VFeP (space group Pnma) was studied in DFT-PBE, where its bulk modulus B0 equals 246 GPa. Eu2VO4 (space group I4/mmm, no. 139) was studied in r2SCAN+rVV10, where its bulk modulus B0 equals 170 GPa. Within DFT-PBE, Ce2LuCo6 (space group P-3m1, no. 164) (spin polarisation off) is found to have a bulk modulus B0 of 142 GPa. LaNi2Al3 (space group Cmcm, no. 63) was studied in DFT-r2SCAN, where its bulk modulus B0 equals 106 GPa. Within r2SCAN+U, mullite-type Bi2Fe4O9 is found to have a bulk modulus B0 of 90 GPa. When Bi2Fe4O9 (Pbam) is measured, the bulk modulus is 74 GPa (X-ray diffraction in a diamond anvil cell). Within DFT-r2SCAN, Mg2ScO2(BO3) (space group Pm) is found to have a bulk modulus B0 of 153 GPa. LaB6 (space group Pm-3m, no. 221) was studied in DFT-PBE, where its bulk modulus B0 equals 175 GPa. In experiments on it, the bulk modulus is 163.2 GPa (single crystal, 300 K, derived from measured elastic constants, sound velocity). Within DFT-r2SCAN, GdScCl6 (space group R-3, no. 148) is found to have a bulk modulus B0 of 20 GPa. Within DFT-r2SCAN, Os3As2P4 (space group Pnnm, no. 58) is found to have a bulk modulus B0 of 207 GPa. Na2PtHgBi2 (space group I-42d, no. 122) (spin polarisation off) was studied in DFT-r2SCAN, where its bulk modulus B0 equals 44 GPa. Within DFT-r2SCAN, V2CrB6 (space group P6/mmm, no. 191) (spin polarisation off) is found to have a bulk modulus B0 of 300 GPa. Zr5Ga3 (space group P63/mcm, no. 193) was studied in DFT-PBE, where its bulk modulus B0 equals 105 GPa. La2Bi (space group I4/mmm, no. 139) was studied in DFT-r2SCAN, where its bulk modulus B0 equals 48 GPa. Within DFT-r2SCAN, Ba2TiMoO6 (space group Fm-3m, no. 225) is found to have a bulk modulus B0 of 183 GPa. Tl2SrSnS4 (space group P21212, no. 18) was studied in r2SCAN+rVV10, where its bulk modulus B0 equals 30 GPa. Within DFT-r2SCAN, LuMgSn (space group I4/mmm, no. 139) is found to have a bulk modulus B0 of 64 GPa. Within DFT-PBE, YGa (space group Cmcm, no. 63) is found to have a bulk modulus B0 of 67 GPa. Within DFT-r2SCAN, PtTl2 (space group I4/mcm, no. 140) is found to have a bulk modulus B0 of 75 GPa. Heusler Pd2MnAl was studied in DFT-r2SCAN, where its bulk modulus B0 equals 155 GPa. Within r2SCAN+rVV10, HgIn2O4 (space group Fd-3m) is found to have a bulk modulus B0 of 147 GPa. Th2Co2Al (space group C2/c, no. 15) was studied in DFT-r2SCAN, where its bulk modulus B0 equals 106 GPa. Within r2SCAN+rVV10, NaCu2Sb2 (space group P4/nmm) is found to have a bulk modulus B0 of 65 GPa. Within DFT-r2SCAN, ZrIr3B (space group Pm-3m, no. 221) is found to have a bulk modulus B0 of 274 GPa. LuPO4 (space group P4/nbm, no. 125) was studied in DFT-r2SCAN, where its bulk modulus B0 equals 178 GPa. Experimentally, LuPO4 (I41/amd) has a bulk modulus of 169.3 GPa (Hill average of elastic constants measured by Brillouin scattering).